Simulation summary

Formula & Symmetry & Case & Functional & Remark & Result & expt. \\
\hline
ReMoS$_4$ & P$\bar{6}$m2, no. 187 & - & rev-vdW-DF2 & - & ΔE$_f$ -0.71 eV per atom & - \\
NiLuSb & F$\bar{4}$3m, no. 216 & fixed ScNiSb cell & PBEsol & - & magnetic moment per atom 0.00 μB/atom & - \\
YCuSTe & P21/c & - & PBEsol & - & m$_e$* 0.32 m_e & - \\
CuAl$_3$W$_{10}$Ti$_2$ & Fmm2, no. 42 & +4.5% equibiaxial strain in (001) & CHGNet 0.3.0 (machine-learned potential) & - & ΔE vs. the undeformed cell 74.54 meV/atom; average of the two in-plane principal stresses (tension taken as positive) 16.00 GPa & - \\
indium monobismuthide & P4/mmm, no. 123 & at p = 1 GPa & r²SCAN & - & volume per atom 29.2 A^3/atom & InBi (P4/nmm) at ambient pressure: volume 29.88 Å³/atom (diffraction) \\
CoAg2Cu & P4/mmm & - & rSCAN & - & magnetic moment per atom 0.49 μB/atom & - \\
C$_{16}$H$_{10}$ZnN$_4$O$_2$ & P$\bar{1}$, no. 2 & at p = 6 GPa & rVV10 & doubtful & m$_e$* 4.00 m_e & - \\
In4N2AsSb & P-4m2 & - & PBEsol & - & absorption index k at 589 nm 0.907; real refractive index (193 nm) 1.391; absorption index k at 193 nm 2.320 & - \\
C$_3$Si$_3$N$_8$ & P$\bar{6}$, no. 174 & - & WC & - & calculated VBM–CBM gap 2.25 eV & - \\
Pd$_2$Pt$_7$ & P$\bar{3}$1m, no. 162 & - & PET-OMat-S (machine-learned potential) & - & G$_{VRH}$ 40.42 GPa; polycrystalline Young's modulus (Hill) 114.5 GPa; C$_{11}$ 298.0 GPa; C$_{12}$ 198.0 GPa; C$_{13}$ 186.2 GPa; C$_{33}$ 306.5 GPa & - \\
NbScSr$_2$O$_6$ & I4/m, no. 87 & - & r2SCAN+rVV10 & doubtful: it includes the strain energy of another functional's geometry & ΔE$_f$ -3.46 eV per atom & - \\
Sn$_4$Ag$_3$Ni$_5$Zr$_4$ & P$\bar{4}$3m, no. 215 & - & PET-OMat-S (machine-learned potential) & - & longitudinal sound speed in the polycrystalline material 4.245 km/s; polycrystalline transverse sound velocity 1.654 km/s; Debye temperature (elastic) 216.0 K & - \\